Simulation summary

HSE06@PBE predicts that monoclinic AlAs3Ga3Sb in Cm (-0.8% uniaxial strain along [001]) has a computed electronic band gap of 1.11 eV.
HSE06@PBE predicts that orthorhombic O5SnW in Pmn2_1 has a computed electronic band gap of 2.66 eV.
r²SCAN+rVV10 predicts that monoclinic ordered Sn0.25Ge0.75S in Pm has a computed electronic band gap of 1.10 eV. Measurements on Sn0.25Ge0.75S (Pnma) find a band gap of 1.4 eV (nanostructure, diffuse reflectance).
r2SCAN gives tetragonal AgCd3CoRu3 in P4mm a computed electronic band gap of 0.00 eV.
PBEsol predicts that orthorhombic Fe2Ni3Pd2Ru in Pmm2 has a computed electronic band gap of 0.00 eV.
HSE06@PBE predicts that orthorhombic ordered Hf0.25Zr0.75O2 in Amm2 (+1% biaxial strain in the (010) plane, other dimensions held) has a computed electronic band gap of 6.14 eV.
HSE06@PBE predicts that rhombohedral MgO6PtSr3 in R-3c (+1.6% uniaxial strain along [1-100], other dimensions held) has a computed electronic band gap of 4.55 eV.
PBE gives LaScO3 in I4/mcm a computed electronic band gap of 3.33 eV. Measurements on LaScO3 (Pnma) find a band gap of 6.0 eV (onset of optical conductivity).
GW (G₀W₀@LDA) predicts that orthorhombic ordered Sn0.5Ge0.5O2 in Cmmm (+4.5% uniaxial strain along [100]) has a computed electronic band gap of 2.49 eV.
r2SCAN gives Ti2AgCu in P4mm (+0.75% biaxial strain in the (001) plane) a computed electronic band gap of 0.00 eV.
optB88-vdW predicts that monoclinic HfPtS4 in P2/m (+1.5% biaxial strain in the (100) plane) has a computed electronic band gap of 0.68 eV.
GW (G₀W₀@PBE) gives cubic NiSiTi in F-43m a computed electronic band gap of 1.10 eV.
WC predicts that orthorhombic NbTi in Cmmm has a computed electronic band gap of 0.00 eV.
HSE06@PBE gives W3MoSe8 in Pmm2 a computed electronic band gap of 1.35 eV.
HSE06@PBE predicts that trigonal ordered Ge0.5Si0.5O2 in P321 has a computed electronic band gap of 5.56 eV.
r2SCAN gives rhombohedral BiKTe2 in R-3m (+1.6% biaxial strain in the (0001) plane, other dimensions held) a computed electronic band gap of 1.30 eV.